Calculated properties

Q: What does MEAM (force field) give for bcc cobalt (remark: doubtful: the cell is unstable against strain in DFT)?
A: The speed of sound (longitudinal, polycrystalline) is 5.849 km s⁻¹, the aggregate shear-wave velocity V_S is 2.993 km s⁻¹ and the Debye temperature from elastic constants is 448.0 K.
In the lab, Co (P63/mmc) shows a longitudinal speed of sound of 5.73 km/s (298 K), a transverse speed of sound of 3.1 km/s (293 K) and a Debye temperature of 445 K (calorimetric, low-temperature limit).

Q: What does SevenNet-l3i5 (machine-learned potential) give for TiTaFe2 (space group No. 225)?
A: The speed of sound (longitudinal, polycrystalline) is 5.063 km s⁻¹, the aggregate shear-wave velocity V_S is 2.103 km s⁻¹ and the Debye temperature from elastic constants is 296.0 K.

Q: What does LDA give for hcp gold (space group No. 194)?
A: The speed of sound (longitudinal, polycrystalline) is 3.464 km s⁻¹, the aggregate shear-wave velocity V_S is 1.285 km s⁻¹ and the Debye temperature from elastic constants is 169.9 K.
In the lab, Au (Fm-3m) shows a longitudinal speed of sound of 3.24 km/s (approximate), a transverse speed of sound of 1.2 km/s (approximate) and a Debye temperature of 175 K (Bloch-Grüneisen fit to resistivity).

Q: What does SevenNet-l3i5 (machine-learned potential) give for cubic perovskite lead metastannate (under an applied pressure of 5 GPa)?
A: The speed of sound (longitudinal, polycrystalline) is 5.437 km s⁻¹, the aggregate shear-wave velocity V_S is 3.044 km s⁻¹ and the Debye temperature from elastic constants is 422.9 K.

Task: estimate the SevenNet-l3i5 (machine-learned potential) result for AlCoO3 (space group No. 221).
Answer: speed of sound (longitudinal, polycrystalline) 7.709 km s⁻¹, aggregate shear-wave velocity V_S 3.200 km s⁻¹ and Debye temperature from elastic constants 508.5 K

Q: What does SevenNet-0 (machine-learned potential) give for spinel ZnIn2O4 (space group Fd-3m)?
A: The speed of sound (longitudinal, polycrystalline) is 5.566 km s⁻¹, the aggregate shear-wave velocity V_S is 2.730 km s⁻¹ and the Debye temperature from elastic constants is 385.7 K.

Task: estimate the PET-OMat-S (machine-learned potential) result for L12 Pt3Mn.
Answer: speed of sound (longitudinal, polycrystalline) 4.044 km s⁻¹, aggregate shear-wave velocity V_S 2.052 km s⁻¹ and Debye temperature from elastic constants 277.1 K

Q: What does MACE-MPA-0 (machine-learned potential) give for Mg4HfSiO8 (space group No. 216)?
A: The speed of sound (longitudinal, polycrystalline) is 7.133 km s⁻¹, the aggregate shear-wave velocity V_S is 3.807 km s⁻¹ and the Debye temperature from elastic constants is 572.5 K.

Q: What does rev-vdW-DF2 give for diamond (carbon)?
A: The speed of sound (longitudinal, polycrystalline) is 17.89 km s⁻¹, the aggregate shear-wave velocity V_S is 12.13 km s⁻¹ and the Debye temperature from elastic constants is 2208 K.
In the lab, C (Fd-3m) shows a longitudinal speed of sound of 18.2 km/s (diamond, 298 K), a transverse speed of sound of 12.304 km/s (cubic, 0 K) and a Debye temperature of 1860 K (diamond).

Task: estimate the RPBE result for galena (lead(II) sulfide) (space group No. 225).
Answer: speed of sound (longitudinal, polycrystalline) 3.467 km s⁻¹, aggregate shear-wave velocity V_S 1.998 km s⁻¹ and Debye temperature from elastic constants 217.6 K
In experiments on it, the longitudinal speed of sound is 3.77 km/s (galena), the transverse speed of sound is 1910 m/s (NaCl type) and the Debye temperature is 227 K (cubic, single crystal).

Task: estimate the SevenNet-l3i5 (machine-learned potential) result for iron (space group No. 225).
Answer: speed of sound (longitudinal, polycrystalline) 4.970 km s⁻¹, aggregate shear-wave velocity V_S 2.813 km s⁻¹ and Debye temperature from elastic constants 423.3 K
As measured, Fe (Im-3m) has a longitudinal speed of sound of 5.94 km/s (polycrystal), a transverse speed of sound of 3.24 km/s (polycrystal, 295 K) and a Debye temperature of 460 K (calorimetric, fit at T near theta/2).

Task: estimate the r²SCAN result for Ga3P2As (space group No. 44).
Answer: speed of sound (longitudinal, polycrystalline) 5.851 km s⁻¹, aggregate shear-wave velocity V_S 3.438 km s⁻¹ and Debye temperature from elastic constants 411.1 K

Task: estimate the PBE result for rock-salt GeS (space group Fm-3m).
Answer: speed of sound (longitudinal, polycrystalline) 5.479 km s⁻¹, aggregate shear-wave velocity V_S 3.384 km s⁻¹ and Debye temperature from elastic constants 408.2 K

Task: estimate the SevenNet-l3i5 (machine-learned potential) result for SrMg (space group No. 221).
Answer: speed of sound (longitudinal, polycrystalline) 3.761 km s⁻¹, aggregate shear-wave velocity V_S 1.984 km s⁻¹ and Debye temperature from elastic constants 198.6 K

Q: What does PET-MAD-S 1.6 (machine-learned potential) give for Sc3CdC (space group No. 221)?
A: The speed of sound (longitudinal, polycrystalline) is 6.457 km s⁻¹, the aggregate shear-wave velocity V_S is 4.053 km s⁻¹ and the Debye temperature from elastic constants is 501.8 K.

Task: estimate the PET-OMat-S (machine-learned potential) result for half-Heusler MgCuSb.
Answer: speed of sound (longitudinal, polycrystalline) 4.467 km s⁻¹, aggregate shear-wave velocity V_S 2.503 km s⁻¹ and Debye temperature from elastic constants 304.6 K

Task: estimate the MACE-MPA-0 (machine-learned potential) result for ordered Hf0.75Zr0.25N (space group No. 221).
Answer: speed of sound (longitudinal, polycrystalline) 6.072 km s⁻¹, aggregate shear-wave velocity V_S 3.235 km s⁻¹ and Debye temperature from elastic constants 472.7 K

Task: estimate the PET-MAD-S 1.6 (machine-learned potential) result for TaRu3 (space group No. 221).
Answer: speed of sound (longitudinal, polycrystalline) 5.000 km s⁻¹, aggregate shear-wave velocity V_S 2.419 km s⁻¹ and Debye temperature from elastic constants 331.4 K

Q: What does MACE-MPA-0 (machine-learned potential) give for Heusler MnFe2Al?
A: The speed of sound (longitudinal, polycrystalline) is 6.518 km s⁻¹, the aggregate shear-wave velocity V_S is 3.549 km s⁻¹ and the Debye temperature from elastic constants is 520.1 K.

Q: What does PBEsol give for ReGe2 (space group No. 139)?
A: The speed of sound (longitudinal, polycrystalline) is 5.036 km s⁻¹, the aggregate shear-wave velocity V_S is 2.777 km s⁻¹ and the Debye temperature from elastic constants is 376.1 K.

Task: estimate the PBEsol result for AuCu3-type lanthanum tristannide.
Answer: speed of sound (longitudinal, polycrystalline) 3.733 km s⁻¹, aggregate shear-wave velocity V_S 2.064 km s⁻¹ and Debye temperature from elastic constants 229.9 K
Experimentally, it has a Debye temperature of 205 K (calorimetric, experimental value quoted from Bucher et al.).

Q: What does MACE-MPA-0 (machine-learned potential) give for table salt (lattice parameters set to AgCl values)?
A: The speed of sound (longitudinal, polycrystalline) is 4.603 km s⁻¹, the aggregate shear-wave velocity V_S is 2.672 km s⁻¹ and the Debye temperature from elastic constants is 313.8 K.
Experimentally, NaCl (B1 rock salt, Fm-3m) has a longitudinal speed of sound of 4.556 km/s (300 K, ultrasonic measurement on single crystals) and a transverse speed of sound of 2.612 km/s (300 K, ultrasonic measurement on single crystals). Experimentally, unstrained NaCl (Fm-3m) has a Debye temperature of 281 K (298 K, calorimetric, room temperature fit).

Q: What does PBEsol give for gold monosulfide (space group No. 216)?
A: The speed of sound (longitudinal, polycrystalline) is 3.345 km s⁻¹, the aggregate shear-wave velocity V_S is 0.884 km s⁻¹ and the Debye temperature from elastic constants is 108.0 K.

Q: What does PET-OMAD-S (machine-learned potential) give for α-CsPbI3 (space group Pm-3m)?
A: The speed of sound (longitudinal, polycrystalline) is 2.275 km s⁻¹, the aggregate shear-wave velocity V_S is 1.174 km s⁻¹ and the Debye temperature from elastic constants is 107.2 K.